First-principles data

Crystal, Symmetry, Case, Theory, Remark, Result, measured
Zr4InAlN2, P-6m2, +2% biaxial strain in the (0001) plane, DFT (PBEsol), -, relative change in the (0001) interplanar spacing -1.478 %, -
GeSi8Sn, "R3m, #160", -0.75% biaxial strain in the (0001) plane, PET-OMAD-S (machine-learned potential), -, energy difference ΔE with respect to the unstrained lattice 1.253 meV per atom; avg. in-plane stress (+ = tension) -1.264 GPa, -
Fe2Si3Tm3, "Cmcm, #63", -, DFT (PBE), -, volume 18 Å³ per atom, -
N2ScY, "P3m1, #156", -, optB88-vdW, doubtful: it includes the strain energy of another functional's geometry, formation enthalpy -2.1 eV atom⁻¹, -
AuAlO2, P4/mmm, -, DFT (PBE), -, "near-Fermi-level density of states (DOS, window half-width ≈ 0.2 eV) 0.301 states/eV per atom; mean Fermi velocity ⟨vF⟩ 2.165 10⁵ m/s", -
C3Nb2Si3Sn2, "P3m1, #156", -, rev-vdW-DF2, -, density 5.842 g/cm^3; mean nearest-neighbor separation 2.113 Å; lattice parameter along the a axis 3.137 Å; length of lattice vector c 18.13 Å; average Nb-site bond length (first coordination sphere) 2.939 Å, -
O6Sn2SrZn, "P4/mmm, #123", -, DFT (PBE), -, wavenumber of the lowest-lying optical phonon at the Brillouin zone centre (negative if imaginary) -208.4 cm⁻¹, -
InAs, P4/mmm, -, PBE+D3, -, volume 24 Å³ per atom, InAs (F-43m): volume = 27.79 Å³/atom (diffraction)
Zn3Si2GeN6, P31m, -0.8% uniaxial strain along [11-20], DFT (PBE), -, lattice parameter along the a axis 5.405 Å; length of lattice vector c 5.302 Å; density 5.092 g/cm^3; mean nearest-neighbor separation 1.810 Å; shortest Ge–neighbor distance in the first coordination shell 1.783 Å; longest Ge bond length in the first coordination shell 1.783 Å, -
In2Se3, -, ultrathin sheet, DFT (PBE), -, formation enthalpy -0.5 eV atom⁻¹, -
MoSi8Ta2W, "C222, #21", -, DFT (PBE), -, "near-Fermi-level density of states (DOS, window half-width ≈ 0.4 eV) 0.372 states/eV per atom", -
GaN, "P6_3/mmc, #194", at 3 GPa, DFT (LDA), -, calculated direct band gap 1.861 eV, "GaN (hexagonal, P63mc) at ambient pressure: band gap = 3.4 eV"